KAuF6 (R-3m): calculated and measured properties

### Volume
| source | value | notes |
|---|---|---|
| DFT (LDA) | 13.36 Å³/atom | calculated |
| r2SCAN+rVV10 | 14.48 Å³/atom | calculated |
| DFT-PBEsol | 15.41 Å³/atom | calculated |
| PET-MAD-S 1.6 (machine-learned potential) | 15.06 Å³/atom | calculated |
| optPBE-vdW | 15.56 Å³/atom | calculated |
| MACE-MPA-0 (machine-learned potential) | 18.29 Å³/atom | calculated |
| hybrid DFT (HSE06) | 16.26 Å³/atom | calculated |
| CAM-B3LYP | 15.46 Å³/atom | calculated |
| DFT (r2SCAN) | 15.13 Å³/atom | calculated |
| lab | 14.83 Å³/atom | diffraction |

### Lattice constant a
| source | value | notes |
|---|---|---|
| DFT-PBEsol | 7.66 Å | calculated |
| lab | 7.496 Å | diffraction |

### Lattice constant c
| source | value | notes |
|---|---|---|
| DFT (r2SCAN) | 7.256 Å | calculated |
| DFT-PBEsol | 7.28 Å | calculated |
| lab | 7.315 Å | single crystal, single-crystal X-ray diffraction |